DFT results

compound; symmetry; system; expt.; method; remark; result
trigonal Sn2VMoS8; P3m1, #156; -; -; r2SCAN+D3(BJ); doubtful: the average over energy may be far from the value at the Fermi level itself, and can even change the other way; spin polarisation near the Fermi level 28.32 %
tetragonal Cu8Fe (001) surface; I4/mmm, #139; 5.3 Å film; -; r²SCAN; "not the ground state; doubtful"; spin polarisation near the Fermi level -11.62 %
tetragonal NiMn2Cr; P4/mmm, #123; vanadium substitutional on Cr, 1 in 8; -; r²SCAN; doubtful: the average over energy may be far from the value at the Fermi level itself, and can even change the other way; spin polarisation near the Fermi level -9.53 %
cubic Ni8N (111) surface; Fm-3m, #225; 4.1 Å film; -; GGA-PBEsol; doubtful; "spin polarisation near the Fermi level -50.63 %; largest spin moment on one atom 0.690 μB"
trigonal Cd2EuSb2 (0001) surface; P-3m1, #164; 14.9 Å film; -; r²SCAN; -; "spin polarisation near the Fermi level 95.76 %; largest spin moment on one atom 6.963 μB"
La4Ni3O8; I4/mmm; Pt substituting for Ni (site 1 of 2), 1 in 6; -; SOGGA11; doubtful; spin polarisation near the Fermi level -32.64 %
Fe2CoPt2Ni; P4mm; (110) surface, 7.5 Å film; -; r²SCAN; doubtful; spin polarisation near the Fermi level -67.52 %
Ba; -; (0001) film, about 14 Å thick, with Eu for the outermost Ba; -; LDA+U; -; "spin polarisation near the Fermi level 42.32 %; largest spin moment on one atom 6.838 μB"
trigonal ZnCoZr; P31m, #157; Au_Co (9-fold site), 1 in 9; -; r2SCAN+rVV10; doubtful: the run may have ended in a false, metastable or unconverged electronic or spin state; "spin polarisation near the Fermi level -9.12 %; net spin moment of the cell 3.436 μB; largest spin moment on one atom 0.927 μB"
orthorhombic Zn2NiPt6; Fmmm, #69; neutral V_Pt (next to 2 Ni, 8 Pt and 2 Zn), 27-atom cell; -; r²SCAN; -; "spin polarisation near the Fermi level -20.23 %; largest spin moment on one atom 1.094 μB"
monoclinic pentavanadium octasulfide (V5S8); C2/m, #12; -; ordered moment 1.5 μB (for V, neutron diffraction); optB88-vdW; -; "spin polarisation near the Fermi level 14.86 %; largest spin moment on one atom 1.790 μB"
hexagonal Ni3Co4 (0001) surface; P63/m, #176; 9.9 Å film; -; HSE; doubtful; spin polarisation near the Fermi level 48.58 %